Simulation summary

1. (010)-oriented Ge$_2$Sb$_2$Te$_5$ surface [Cm], 6.0-Å-thick slab: PBEsol ionization energy 4.35 eV
2. Al$_2$AsSb [P3m1]: PBEsol average volume per atom 25.9 Å³ per atom
3. Sb$_4$S$_3$Se$_3$ [Pmc2$_1$], sheet, 1L: PBE0@PBE (remark: doubtful) ionization energy 6.02 eV
4. MnWCoNi [Fmmm]: LDA mean interatomic distance between tungsten and its 12 nearest neighbouring atoms 2.541 angstrom
5. Al2PAs [R3m], (11-20) surface, 4.0 Å film: r2SCAN (remark: doubtful: it includes the strain energy of another functional's geometry) surface energy γ 0.74 J m⁻²
6. ordered HgSe0.25Te0.25S0.5 [Pmm2, no. 25]: Stillinger-Weber (force field) compression modulus 56 GPa
7. tetragonal SrTiO3 [I4/mcm]: PBEsol unit cell dimension a 5.489 angstrom, cell parameter along the c axis 7.813 angstrom; vs expt.: a = 5.507, c = 7.796 Å (50 K)
8. SiGe [Cm]: PBEsol smallest separation between two non-hydrogen atoms 2.352 angstrom
9. Ti$_2$TaWN$_2$ [P4mm]: PBEsol ΔE$_f$ -0.66 eV per atom
10. HfZrN$_2$ [P2/m]: PBEsol density ρ 10.68 g/cm^3, average nearest-neighbour interatomic distance 2.244 angstrom, unit cell dimension a 5.550 angstrom, lattice constant b 3.198 angstrom, cell parameter along the c axis 7.821 angstrom, cell angle beta (conventional cell) 90.13 deg
11. 6H-PbI$_2$, sheet, 1L: LDA calculated E$_{gap}$ 2.50 eV; vs expt.: PbI2 (R-3m): band gap 2.98 eV (film, 1 layer, scanning tunnelling spectroscopy)
12. Tl$_6$TaNbS$_4$Se$_4$ [Cmm2]: PBE directional harmonic mean hole mass ⟨1/m$_h$*⟩⁻¹ 0.624 m_0, mixing enthalpy with respect to Fmm2 Tl$_3$NbS$_2$Se$_2$ and Fmm2 Tl$_3$TaS$_2$Se$_2$ 0.030 meV atom⁻¹